We ran PET-MAD-S 1.6 (machine-learned potential) on BN (space group P63/mmc) (started as NiAs type) (remark: doubtful: it includes the strain energy of another functional's geometry) and found that its E_f is 0.57 eV atom⁻¹. Measurements on BN (hexagonal, P63/mmc) find a formation enthalpy of -60.7 kcal/mol (298 K, combustion calorimetry).

When Ba6CN2Te (space group P-6m2) is calculated with HSE06, the calculated bandgap energy is 0.34 eV.

When GaIn3Se3Te (space group P3m1) is calculated with PET-OMat-S+D3(BJ) (machine-learned potential), the frequency of the lowest Γ-point optical mode (negative values denote imaginary frequencies) is 17.62 cm-1.

We ran PBE on Cl2CuLi (space group Pmn21) and found that its electron band mass is 0.39 m_e.

When O10Sb2TaV (space group Amm2) (+1.5% (010) biaxial strain) is calculated with PET-MAD-S 1.6 (machine-learned potential), the energy difference ΔE with respect to the unstrained lattice is 5.342 meV atom⁻¹ and the half-trace of the in-plane stress tensor (compression negative) is 3.479 GPa.

We ran PBE+D3(BJ) on CuZnO2 (space group P3m1) and found that its density of states within about 0.2 eV of the Fermi energy is 0.652 states/eV per atom and its average v_F is 2.181 10⁵ m/s.

When L12 Fe3Pt is calculated with PBEsol, the theoretical density is 12.21 g cm⁻³, the ⟨d_NN⟩ is 2.593 Å, the lattice constant a is 3.667 Å and the average Fe-site bond length (12 nearest neighbors) is 2.593 Å. When it is measured, a = 3.73 Å (L1_2, ordered, below 850 C).

We ran PET-OMAD-S (machine-learned potential) on hafnium oxide (space group P42/nmc) (+3% axial strain along [001] at fixed cross-section) and found that its energy difference ΔE with respect to the unstrained lattice is 8.267 meV atom⁻¹ and its tension-positive uniaxial stress is 7.719 GPa.

We ran PBEsol on GePtZr (space group F-43m) (pressurized to 2 GPa) and found that its lattice constant a is 6.109 Å, its theoretical density is 10.46 g cm⁻³, its ⟨d_NN⟩ is 2.645 Å, its min. Zr–1NN distance is 2.645 Å, its distance from zirconium to the furthest atom in its first coordination sphere is 2.645 Å and its (V − V_0)/V_0 is -1.212 %.

When AlGa3O6 (space group R3) is calculated with PBE, the electron band mass is 0.28 m_e.

When C4Sn3Zr (space group P-43m) (uniaxial strain ∥ [001]: +1.5%) is calculated with LDA, the electron band mass is 0.39 m_e.

When GaInS2 (space group P63mc) (+1.5% (0001) biaxial strain) is calculated with PBE+D3(BJ), the electron band mass is 0.15 m_e.

We ran PBE on O6Si2Sn (space group C222) (in the GeSi2O6 lattice) (remark: doubtful) and found that its direction-averaged hole mass m_h (harmonic mean) is 2.086 m_e.

We ran PBE on a two-dimensional crystal of vanadium diselenide (-1.5% uniaxial strain along the shortest lattice vector) and found that its work function φ is 4.97 eV.

When bismuth tantalate (space group Cmmm) is calculated with HSE06@PBE, the calculated bandgap energy is 3.11 eV. In experiments on BiTaO4 (P-1), the band gap is 2.77 eV (powder, UV-visible diffuse reflectance).

We ran r2SCANh on NiO6Ti2Zn (space group R3) and found that its magnetic moment per atom is 0.20 Bohr magnetons per atom.

We ran LDA on C4Hf2NbV (space group Pmmm) (-3% (001) biaxial strain) and found that its calculated bandgap energy is 0.00 eV.

When Bi4AsO4Br (space group C2/m) (-3% uniaxial strain along [100]) is calculated with PBE (remark: doubtful: the gap is so narrow that the bands may be crossed or inverted), the calculated smallest valence-to-conduction band gap at the same k-point is 0.113 eV.

When L10 NiFe (space group P4/mmm) (at 3 GPa) is calculated with EAM (force field), the frequency of the lowest Γ-point optical mode (negative values denote imaginary frequencies) is 208.6 cm-1.

We ran GFN1-xTB (tight binding) on Ge2Si (space group C2/m) (+1% (001) biaxial strain) (remark: without LO-TO splitting) and found that its highest phonon wavenumber at q = 0 (without LO–TO splitting) is 370 cm-1.

We ran PBEsol on AlO6Y3 (space group R3) (remark: doubtful: it includes the strain energy of another functional's geometry) and found that its E_f is -3.45 eV atom⁻¹.

We ran LDA on HfMoN3Zr (space group P3m1) and found that its density of states within about 0.4 eV of the Fermi energy is 0.505 states/eV per atom.

When MoSeTe (space group P63mc) (+0.8% biaxial strain in the (0001) plane) is calculated with PBE+D3(BJ) (remark: without LO-TO splitting), the highest phonon wavenumber at q = 0 (without LO–TO splitting) is 320 cm-1.

We ran PBE on C2SiSn (space group P3m1) and found that its B_0 is 152 GPa.

When O8PbSn3 (space group Cmmm) is calculated with HSE06, the calculated smallest valence-to-conduction band gap at the same k-point is 1.838 eV.

When BN2Sc (space group P3m1) is calculated with PBE, the E_f is -0.69 eV atom⁻¹.

When Mn5FeSn2 (space group Amm2) (at 10 GPa) is calculated with PBEsol, the magnetic moment per atom is 1.17 Bohr magnetons per atom.

We ran RPBE on cupric oxide (space group P42/mmc) and found that its cell volume per atom is 11.7 Å3/atom. In experiments on CuO (C2/c), the volume is 9.85 Å³/atom (diffraction).

When CaLaMn2O6 (space group Fm-3m) is calculated with PBEsol, the theoretical density is 5.857 g cm⁻³, the ⟨d_NN⟩ is 2.053 Å, the lattice constant a is 7.585 Å and the average Mn-site bond length (6 nearest neighbors) is 1.896 Å. Experiment gives La0.5Ca0.5MnO3 (alloy, orthorhombic perovskite, Pnma) a density of 5.69 g/cm³ (powder XRD Rietveld).

When CGe3Ru4 (space group R3) (uniaxial strain ∥ [0001]: +1.5%) is calculated with WC (remark: doubtful: the gap is so narrow that the bands may be crossed or inverted), the calculated bandgap energy is 0.06 eV.

When Na2CuCl3 (space group P-3m1) is calculated with PET-OMAD-S (machine-learned potential), the E_f is -1.28 eV atom⁻¹.

We ran r²SCAN on K3W4O12 (space group Im-3m) (at 4 GPa) and found that its calculated bandgap energy is 0.00 eV.